| Formula | Space group | Case | Method | Remark | Result | experiment |
|---|---|---|---|---|---|---|
| In2Zn3S6 | P3m1 | - | DFT-r2SCAN | - | calculated density 4.32 g/cm^3; formation energy ΔEcp relative to the most competing phases 74 meV atom⁻¹; atomisation energy per atom 3.26 eV/atom | In2Zn3S6 (hexagonal): density 4.31 g/cm³ (calculated from lattice parameters) |
| Si: the Si(001) surface with 2 P and 4 H added, structure ee3c59 | - | - | Our DFT code (PBEsol) | - | energy referenced to the starting point 1.19 eV | - |
| AlAs region 1.15 µm thick with a doping level of 1 × 10¹⁵ cm⁻³ | - | - | VASP (PBE) | an upper limit | log₁₀ tunnelling current density at breakdown -20 A/cm² | - |
| trisodium borate (Na3BO3) | P21/c | gap: HSE06 | the Bethe-Salpeter equation (on r2SCAN's bands, from HSE06's gap) | - | first bright exciton energy (based on the HSE06 gap) 5.02 eV | - |
| Ir2USi2 | P4/nmm | no spin | DFT-r2SCAN | - | volume per atom 16.4 A^3/atom | Ir2USi2 (P4/nmm): volume 16.25 Å³/atom (diffraction) |
| Au3InPb | P-3m1 | - | r2SCAN+rVV10 | - | volume per atom 22.4 A^3/atom | - |
| HfV2Ga4 | I4/mmm | (101) surface | DFT-r2SCAN | - | work function 4.68 eV | - |
| ZrTlTe2 | R3m | - | r2SCAN+rVV10 | - | ΔEf -0.80 eV/atom | - |